Simulation summary

Zr3Ti4As4 (Immm), neutral Zr interstitial, 33-atom cell by HSE06 => density of states within about 0.4 eV of the Fermi level 0.409 states/eV per atom
tetragonal Al2 Ga1 Y1 (P4/mmm, tetragonal), silicon at the aluminum position ($\mathrm{Si_{Al}}$), 1 in every 16 substituted by HSE06 => substitution energy 0.4 eV
CsLiCu2Br4 (I222), (100) surface, 9.8 Å film by r2SCAN => calculated band gap 2.8 eV
FeCoAl (P3m1), neutral Co vacancy (14-fold site), 36-atom cell by PBEsol => density of states within about 0.4 eV of the Fermi level 0.818 states/eV per atom, spin polarisation near the Fermi level 2.34 %, net spin moment of the cell 24.79 μB, largest spin moment on one atom 2.499 μB
orthorhombic Ag1 Cu5 Ni2(110) surface (Pmm2, orthorhombic), 8.3 Å thick film by HSE06 => density of states within about 0.2 eV of the Fermi level 0.280 states/eV per atom
Au2AgZn (R-3m) by SG4 => calculated band gap 0.0 eV
tetragonal Cd1 Hg1 Mg1 Te3 (P$\bar{4}$m2, tetragonal), neutral cadmium vacancy ($\mathrm{V_{Cd}}$), 24-atom supercell, referenced to the pure elements by r2SCAN => defect formation energy 3.0 eV
orthorhombic Cs2 Pt3 S4 (Fmmm, orthorhombic) by TM => volume 26 Å³/atom; vs lab value: volume 26.22 Å³/atom (diffraction)
rhombohedral O3 Sc1 Y1 (R3, rhombohedral), neutral scandium vacancy ($\mathrm{V_{Sc}}$) (site 2 of 2), 30-site supercell by TASK => net spin moment of the cell 3 μB, largest spin moment on one atom 0.799 μB
MgAgAs-type TmAuSn by HSE06 => density of states within about 0.2 eV of the Fermi level 2.700 states/eV per atom, spin polarisation near the Fermi level -93.73 %, largest spin moment on one atom 1.722 μB
monoclinic Ag2 Cs1 Hf1 Rb1 Se4 (P2, monoclinic), scandium at the hafnium position ($\mathrm{Sc_{Hf}}$), 1 in every 4 substituted by LDA (remark: doubtful: it includes the strain energy of another functional's geometry) => substitution energy 0.3 eV
orthorhombic Ni1 Ti1 (Pnma, orthorhombic) by LDA => density of states within about 0.2 eV of the Fermi level 1.022 states/eV per atom
tetragonal Ag1 Au1 Sc1(110) surface (P4/mmm, tetragonal), 7.4 Å thick film by HSE12s => density of states within about 0.2 eV of the Fermi level 0.570 states/eV per atom
cubic Al1 Mn1 Ru1 Ti1(110) surface (F$\bar{4}$3m, cubic), 4.2 Å thick film by WC (remark: doubtful) => calculated band gap 0.0 eV
monoclinic B1 C3 Co8 (C2/m, monoclinic) by PBEsol (remark: doubtful: it relaxed to a cell whose proportions differ from the given one's by over 8%) => density of states within about 0.4 eV of the Fermi level 1.093 states/eV per atom, spin polarisation near the Fermi level -7.27 %, shear modulus (Hill average) 104.0 GPa, Young's modulus (Hill average) 277.6 GPa, highest zone-centre vibration of the computed cell 782.3 cm⁻¹, largest spin moment on one atom 0.092 μB
orthorhombic Fe2 Pd7(001) surface (Fmmm, orthorhombic), 11.6 Å thick film by r2SCAN => work function 4.7 eV
tetragonal Cu2 Mg1 S4 Si1 (I$\bar{4}$2m, tetragonal), gallium at the silicon position ($\mathrm{Ga_{Si}}$), 1 in every 4 substituted by MACE-MPA-0 (machine-learned potential) => substitution energy 0.0 eV
hexagonal Mn$_{3}$Ge (P6$_{3}$/mmc, hexagonal) by PBEsol+DMFT => largest lasting moment of a d shell in the paramagnet 3.061 μB, largest instantaneous moment of a d shell 3.352 μB
monoclinic Ga1 In2 P3 (Cm, monoclinic), silicon at the phosphorus position ($\mathrm{Si_{P}}$) (site 1 of 6), 16.7% Si substitution by HSE06 => calculated widest gap near the Fermi level 0.963 eV, calculated gap between filled and empty levels 0.000 eV
Sb3 Sc1 Se4 Te2, cadmium at the antimony position ($\mathrm{Cd_{Sb}}$) (site 3 of 3) in a sheet, 1 in every 6 substituted by LDA (remark: doubtful) => net spin moment of the cell 0.001 μB, largest spin moment on one atom 0.000 μB
orthorhombic Mg1 Ni1 Sn2(100) surface (Cmmm, orthorhombic), 11.5 Å thick film by HSE12s => work function 4.2 eV
trigonal Nb1 Ru6 Ta2 Ti3 (P$\bar{3}$m1, trigonal), neutral niobium-on-ruthenium antisite defect ($\mathrm{Nb_{Ru}}$) (next to 1 Nb, 3 Ta and 4 Ti), 36-site supercell by r2SCAN+D3(BJ)-ATM+SOC => density of states within about 0.4 eV of the Fermi level 0.730 states/eV per atom
monoclinic Bi2 In3 Sb1 Te9 (Cm, monoclinic), 2D sheet, thickness 1 layer by LDA (remark: doubtful) => electron affinity 5.1 eV
Cr2 W1, slab cut parallel to the (10$\bar{1}$0) plane, thickness: approx. 8 Å by HISS => work function 4.7 eV